rev-vdW-DF2 predicts that trigonal Ge₂TaAsTe₅ (P3m1) has a density of states N(E) averaged over approximately EF ± 0.2 eV of 0.614 states/eV per atom.

r2SCAN gives tetragonal CuMg₄Se₅ (I4/mmm) (+1.5% (001) biaxial strain) a density of states N(E) averaged over approximately EF ± 0.2 eV of 0.321 states/eV per atom.

MACE-MPA-0 (machine-learned potential) gives rhombohedral Pb₅S₂SeTe₂ (R3m) (remark: without LO-TO splitting) a top zone-centre optical mode of 238 cm⁻¹.

revPBE predicts that V3In2N (P4132) (remark: doubtful: it includes the strain energy of another functional's geometry) has a ΔHf of 0.0 eV/atom.

PBE predicts that CsSnI2Br (Imma) (Imma order) (remark: doubtful: it includes the strain energy of another functional's geometry) has a ΔE vs. P4/mmm order of 2.481 meV/atom.

PBEsol predicts that NiFe2Co (I4/mmm) has a volume of 11 Å³ per atom.

PET-OMat-S (machine-learned potential) gives tetragonal ZnK₃H₅ (I4/mcm) (-0.75% (100) biaxial strain) a volume of 18 Å³ per atom. Measurements on unstrained ZnK3H5 (I4/mcm) find a volume of 17.83 Å³/atom (diffraction).

PBE predicts that a 2D form of tin monoxide (in-plane εxx = εyy = -1%) has a valence band maximum below the vacuum level of 5.4 eV.

PBEsol gives orthorhombic titanium monosilicide (Cmmm) (under 7.5 GPa) a density of states N(E) averaged over approximately EF ± 0.2 eV of 0.496 states/eV per atom.

MACE-MPA-0 (machine-learned potential) gives a 2D form of manganese(II) iodide (constrained to the MgI₂ lattice) (remark: without LO-TO splitting) a top zone-centre optical mode of 185 cm⁻¹.

r2SCAN gives stannite-type silver zinc tin sulfide a calculated min. direct gap of 0.671 eV.

PBE0 predicts that PbGeSSe (Pm) has a calculated min. direct gap of 1.852 eV.

PBE predicts that Ruddlesden–Popper bilayer strontium ruthenate (I4/mmm) has a volume of 13 Å³ per atom. In experiments on Sr3Ru2O7 (I4/mmm), the volume is 12.96 Å³/atom (diffraction).

PBE0@PBE predicts that In2Ge2O7 (Fd-3m) (at 4.5 GPa) has a calculated min. direct gap of 3.994 eV. In the lab, In2Ge2O7 (C2/m) at ambient pressure shows a band gap of 4.43 eV.

PBE gives Cr5Te8 (P-3m1) (-2% biaxial strain in the (0001) plane) a cell parameter a of 7.734 Å, a unit-cell edge length c of 6.321 Å, a density of 6.495 g cm⁻³, an average nearest-neighbour interatomic distance of 2.722 Å, a d_min(Cr–first shell) of 2.707 Å and a maximum first-shell Cr–neighbour separation r_max of 3.161 Å.

PBE predicts that orthorhombic Ti₂HfN₃ (Immm) (+2.4% axial strain along [100] at fixed cross-section) has an average nearest-neighbour interatomic distance of 2.168 Å, a d_min(Ti–first shell) of 2.162 Å and a maximum first-shell Ti–neighbour separation r_max of 2.242 Å.

r2SCAN gives hexagonal GaInTe₃ (P6₃/mmc) a volume of 32 Å³ per atom.

PBE0 predicts that CdV2P4O14 (P-1) has a magnetic moment of 0.2 μ_B/atom.

PBEsol predicts that orthorhombic Mo₅WNb (Fmm2) has a maximum first-shell W–neighbour separation r_max of 2.727 Å.

PBEsol gives orthorhombic Ti₄Si₃Ge (Pmmm) (-1% (010) biaxial strain) a cell parameter a of 3.592 Å, a b-axis lattice constant of 4.268 Å, a unit-cell edge length c of 15.02 Å, a density of 5.023 g cm⁻³, an average nearest-neighbour interatomic distance of 2.592 Å and a d_min(Si–first shell) of 2.574 Å.

PBEsol+D3 predicts that 6H-silicon carbide (P6₃mc) has a calculated min. direct gap of 3.018 eV. In the lab, SiC (cubic, F-43m) shows a smallest direct gap of 6.0 eV (300 K).

HSE06@PBE gives SnO2 (C2221) a calculated bandgap energy of 3.7 eV. Measurements on SnO2 (P42/mnm) find a band gap of 3.7 eV (n-type).

PBEsol predicts that a 2D form of iron selenide (remark: doubtful) has a cell parameter a of 3.624 Å, an average nearest-neighbour interatomic distance of 2.285 Å, a height difference Δz between the highest and lowest atoms of 2.785 Å, a d_min(Fe–first shell) of 2.285 Å and a maximum first-shell Fe–neighbour separation r_max of 2.563 Å.

r2SCAN+D4 gives wurtzite lithium chloride a volume of 20 Å³ per atom. As measured, LiCl (Fm-3m) has a volume of 17.00 Å³/atom (diffraction).